Computed values

According to HSE, LiSb3O4Br2 [Amm2, No. 38] (biaxial ε∥ = +1%, (100) plane) has a maximum distance from Br to its first-shell neighbors of 4.414 angstrom and a lattice strain perpendicular to the (100) planes of -0.174 %.
At the LMBJ level, Ba2GaAgO4 [P4/mmm, No. 123] shows a conduction-band effective mass of 0.39 m_e.
At the PBEsol+DMFT level, Cr2MoTe6 [C2/m, No. 12] (with the lattice vectors of V2MoTe6) shows a largest screened d-shell local moment in the paramagnetic phase of 2.726 μ_B and a largest instantaneous d-shell moment m_inst of 3.119 μ_B.
At the mTASK level, Cd6S2SeTe3 [P3m1] shows a hole effective mass mh* harmonically averaged over directions of 0.354 m_e.
At the HSE level, MnRu4Pb3 [I4/mmm] (-0.8% biaxial strain in the (001) plane) shows a net magnetic moment μ of 0.0 Bohr magnetons per atom.
At the HSE level, Mg2Hg3ZnS6 [P3m1, No. 156] (under 2 GPa pressure) shows a conduction-band effective mass of 0.16 m_e.
According to rVV10, C14H8S6 [P2_1/c, No. 14] (under 3 GPa pressure) has a volume per atom of 11 Å³/atom. Measurements on C14H8S6 (P21/c) at ambient pressure find a volume of 13.42 Å³/atom (298 K, diffraction).
According to HSE, beta-tungstia [Pbcn, No. 60] has a volume per atom of 14 Å³/atom. In experiments on WO3 (P21/c), the volume is 13.24 Å³/atom (diffraction).
At the GGA-PBEsol level, Ti4MoIr3 [I4/mmm, No. 139] shows a density of states within about 0.2 eV of the Fermi energy of 0.535 states/eV per atom, a GH of 83.58 GPa, an aggregate Young's modulus Y (VRH) of 224.4 GPa, a second-order elastic constant C11 of 370.3 GPa, a second-order elastic constant C12 of 163.2 GPa and a second-order elastic constant C13 of 166.3 GPa.
At the GGA-PBEsol level, Al4NAs3 [Amm2, No. 38] (under 2 GPa pressure) shows a density of states within about 0.2 eV of the Fermi energy of 0.134 states/eV per atom.
At the r2SCAN+SOC level, Rh2Al2Sn [P-3m1, No. 164] shows a volume per atom of 17 Å³/atom.
At the MACE-MPA-0 (machine-learned potential) level, Lu3O [R-3c, No. 167] shows a formation enthalpy of -1.4 eV atom⁻¹.
According to PET-OMat-S (machine-learned potential), HfPd2In [P4/mmm, No. 123] (remark: without LO-TO splitting) has a highest phonon wavenumber at q = 0 (without LO–TO splitting) of 150 cm-1.
At the r²SCAN level, strontium zirconium selenide (SrZrSe3) [Pnma, No. 62] (+1% [001] uniaxial strain) shows a hole effective mass mh* harmonically averaged over directions of 0.417 m_e, an E_strain of 0.448 meV/atom and a uniaxial normal stress (compression negative) of 0.568 GPa.
At the rVV10 level, crystalline borazine (BNH2) shows a conduction-band effective mass of 1.71 m_e.
According to GGA-PBEsol, rutile ruthenia has a volume per atom of 10 Å³/atom. When it is measured, the volume is 10.46 Å³/atom (diffraction).